NiWO4 (P2/c) / DFT-r2SCAN / spin magnetic moment of Ni: 1.63 μ_B [measured: ordered moment = 2.25 μB (for Ni, by neutron diffraction, on a single crystal)]
trinickel diborate kotoite / r2SCAN+D4 / spin magnetic moment of Ni: 1.66 μ_B
rhombohedral trinickel disulphide / RPBE / spin magnetic moment of Ni: 0.00 μ_B
dinickel phosphide (No. 189) / revPBE+D3 / spin magnetic moment of Ni: 0.00 μ_B
pyrite-type nickel diselenide (No. 205) / PBE+U / spin magnetic moment of Ni: 1.46 μ_B
Ni3P (I-4) / AM05 / spin magnetic moment of Ni: 0.00 μ_B
O'3-sodium nickel dioxide / AM05 / spin magnetic moment of Ni: 0.62 μ_B [measured: ordered moment = 1 μB (monoclinic Jahn-Teller distorted layered structure, powder, for Ni, neutron diffraction)]
nickel (No. 225) / r2SCANh / spin magnetic moment of Ni: 0.91 μ_B [measured: ordered moment = 0.6 μB (fcc, for Ni, 0 K, neutron diffraction)]
NiAs-type nickel sulphide / DFT (LDA) / spin magnetic moment of Ni: 0.00 μ_B [measured: ordered moment = 1.66 μB (NiAs type, for Ni, 4.2 K, neutron diffraction)]
C16 Zr2Ni (No. 140) / vdW-DF3-opt2 / spin magnetic moment of Ni: 0.00 μ_B
Heusler Ni2TiIn / r2SCANh / spin magnetic moment of Ni: 0.00 μ_B / spin magnetic moment of Ti: 0.00 μ_B
olivine lithium nickel phosphate / RPBE / spin magnetic moment of Ni: 1.59 μ_B [measured: ordered moment = 2.2 μB (olivine, for Ni)]
nickelous carbonate (No. 167) / revTPSS / spin magnetic moment of Ni: 1.60 μ_B [measured: ordered moment = 1.9 μB (for Ni, at 4.5 K, by neutron diffraction, on a powder)]
dwornikite (NiSO4·H2O) / BEEF-vdW / spin magnetic moment of Ni: 1.63 μ_B
cubic nickelous oxide / r2SCAN+D3 (remark: D3 may have made this false) / spin magnetic moment of Ni: 1.57 μ_B [measured: ordered moment = 1.9 μB (rhombohedrally distorted rocksalt, antiferromagnetic, for Ni, 7.7 K, neutron powder diffraction)]
γ′-Ni3Al (Pm-3m) / OFR2 / spin magnetic moment of Ni: 0.31 μ_B [measured: ordered moment = 0.075 μB (cubic Cu3Au type (L1_2), for Ni, magnetisation)]
orthorhombic Ruddlesden–Popper La-4310 (No. 64) / BEEF-vdW / spin magnetic moment of Ni: 0.82 μ_B
trinickel tetrasulfide (No. 227) / optB88-vdW / spin magnetic moment of Ni: 0.00 μ_B
L21 Ni2HfAl / AM05 / spin magnetic moment of Ni: 0.00 μ_B
nickel(II) niobate (No. 60) / DFT-PBEsol / spin magnetic moment of Ni: 1.48 μ_B
Ni3TeO6 (R3) / PBE+U / spin magnetic moment of Ni: 1.72 μ_B [measured: ordered moment = 1.93 μB (for Ni, 1.5 K, neutron powder diffraction)]
NiTa2O6 (P42/mnm) / B3LYP / spin magnetic moment of Ni: 1.70 μ_B [measured: ordered moment = 1.93 μB (for Ni, at 2 K, by neutron diffraction, on a powder)]
PrNi5 (P6/mmm) / r2SCANh (remark: 4f moments left out) / spin magnetic moment of Ni: 0.65 μ_B
NiPS3 (C2/m) / AM05 (remark: it relaxed far from the starting structure) / spin magnetic moment of Ni: 0.96 μ_B [measured: ordered moment = 1.05 μB (for Ni, by neutron diffraction)]